DFT results

LDA gives InGa4AlAs6 (space group P3) (remark: doubtful: it includes the strain energy of another functional's geometry) an enthalpy of formation of -0.33 eV per atom.
r²SCAN predicts that a neutral palladium-on-platinum antisite (PdPt) in RhPt3Pd3 (space group R-3) (28-atom supercell, elemental reference states) has an energy of formation of 0.06 eV.
PET-OMat-S (machine-learned potential) predicts that the (110) surface of Ta4Ru5Zn (space group P4/mmm) (4.5 Å thin film) has a surface energy γ of 2.07 J m-2.
BEEF-vdW predicts that an antimony substitutional on selenium (SbSe) (site 1 of 4) in ordered PtSe1.6Te0.4 (space group P-1) (1 out of 16) has a N(E) within ~0.4 eV of EF of 0.270 states/eV per atom.
evGW@r2SCAN gives TeSe3O8 (space group Pm) a strong-absorption onset (α = 10 μm⁻¹) of 6.093 eV, an optical reflectivity at a wavelength of 589 nm of 11.01 %, an index of refraction at 589 nm of 1.993, a 589 nm extinction coefficient of 0.000, an index of refraction at 193 nm of 3.065 and a 193 nm extinction coefficient of 0.464.
r2SCAN+D4 gives the (100) surface of Li2ZnSiS4 (space group I-4) (11.1 Å thin film) a surface energy γ of 0.72 J m-2.
r²SCAN gives a neutral La vacancy (next to 4 Pd and 8 Si) in La2PdSi3 (space group Fmmm) (24-atom cell) an avg. 1NN radial relaxation around the defect (+ outward, − inward) of 0.019 Å and a greatest distance moved by any host atom of 0.045 Å.
HSE predicts that the (101) surface of AuGaSe2 (space group P42/m) (8.8 Å thin film) has an IP of 6.50 eV.
r²SCAN predicts that Ge substituting for As in BaMn2PAs (space group I4mm) (1 in 5) has an a-axis length of 3.862 Å, a c of 13.44 Å, a doped-site bond distance d_avg, averaged over the 4 nearest neighbours of 2.430 Å and a volumetric strain based on volume per atom of 1.204 %.
vdW-DF2 gives V2Cr2Al5 (space group Immm) a N(E) within ~0.4 eV of EF of 0.958 states/eV per atom, a spin polarisation in the vicinity of the Fermi level of 3.24 % and a highest spin magnetic moment among all atomic sites of 1.142 μ_B.
In the lab, MgTiO3 (R-3) shows a volume of 10.26 Å³/atom (diffraction). r²SCAN gives MgTiO3 (space group P-1) an atomic volume of 14.2 Å³ per atom.
GGA-PBEsol gives K2Y2Si2SeS7 (space group P1) an enthalpy of formation of -1.44 eV per atom.
GGA-PBEsol predicts that Zr4ZnInC2 (space group P-6m2) has an atomic volume of 17.3 Å³ per atom.
r²SCAN predicts that Ba2SrY3Ag3In3 (space group Imm2) has a N(E) within ~0.4 eV of EF of 0.634 states/eV per atom.
r²SCAN predicts that Sb substituting for Cd (site 2 of 2) in Mg3Cd3Zn2Se8 (space group P-4) (1 in 6) has an a-axis length of 6.062 Å, a c of 11.65 Å, a doped-site bond distance d_avg, averaged over the 4 nearest neighbours of 2.825 Å and a volumetric strain based on volume per atom of 1.871 %.
HSE12s gives Ni substituting for Au in NbAu2 (space group P6/mmm) (1 in 18) a N(E) within ~0.4 eV of EF of 0.264 states/eV per atom.
HISS+SOC gives the (100) surface of Na2TlPS4 (space group I-42m) (10.6 Å thin film) a calculated minimum vertical band gap of 3.398 eV.
HSE gives the (100) surface of ordered InP0.25As0.75 (space group Pmn21) (8.5 Å thin film) an average nearest-neighbor distance of 2.588 Å, a slab thickness d between the centres of the outermost atoms of 7.061 Å and a closest atom–atom distance of 2.519 Å.
HSE gives an aluminum substitutional on silicon (AlSi) (next to 9 Si, 4 Ti and 1 W) in Ti3WSi8 (space group C222) (1 out of 16) (remark: doubtful: it includes the strain energy of another functional's geometry) a substitution energy of 0.05 eV.
As measured, HfO2 (phase not stated) has an electron affinity of 2.7 eV. WC predicts that the (100) surface of tetragonal HfO2 (8.9 Å thin film) has an electron affinity χ of 1.83 eV.
GGA-PBEsol predicts that Y6As5Bi (space group C2/m) has an atomic volume of 24.8 Å³ per atom.
r2SCAN+rVV10 gives a sulfur substitutional on oxygen (SO) (next to 1 Mn and 2 Ti) in TiMnO4 (space group P21/c) (1 out of 24) a total spin magnetic moment of the cell of 0.000 μ_B and a highest spin magnetic moment among all atomic sites of 2.583 μ_B.
GGA-PBEsol gives Ag4GeSb3 (space group Pm-3m) an atomic volume of 22.1 Å³ per atom.
r²SCAN predicts that the (010) surface of MgCdZnSe3 (space group Imm2) (4.2 Å film) has a calculated band-gap energy of 2.69 eV.
PBEsol+D3(BJ) predicts that the (010) surface of MgHg2Te3 (space group Imm2) (6.9 Å film) has a calculated band-gap energy of 1.32 eV.
LDA predicts that PbMn2Br6 (space group C2/m) has a highest spin magnetic moment among all atomic sites of 4.738 μ_B.
HSE gives the (100) surface of RuWO5 (space group Pmma) (5.8 Å thin film) a work function Φ of 4.77 eV.
OFR2 gives a silicon substitutional on aluminum (SiAl) in B2 CoAl (1 out of 16) (remark: doubtful: it includes the strain energy of another functional's geometry) a substitution energy of 0.17 eV.
HSEsol predicts that BaRh3Ge2 (space group P6/mmm) (remark: doubtful) has a N(E) within ~0.4 eV of EF of 0.274 states/eV per atom.
GGA-PBEsol predicts that the (100) surface of Ir3Zn7 (space group C2/m) (6.7 Å thin film) has a calculated band-gap energy of 0.00 eV.
HSE predicts that P substituting for S (2-fold site) in SrB2S4 (space group R-3) (1 in 24) has a calculated largest gap near EF of 1.688 eV, a calculated E_gap (HOMO-LUMO) of 1.379 eV, a total spin magnetic moment of the cell of 1 μ_B and a highest spin magnetic moment among all atomic sites of 0.295 μ_B.
r2SCAN+rVV10 gives a neutral vacant bismuth site (VBi) in BaMgBiH (space group P3m1) (supercell of 32 atoms) a highest spin magnetic moment among all atomic sites of 0.022 μ_B.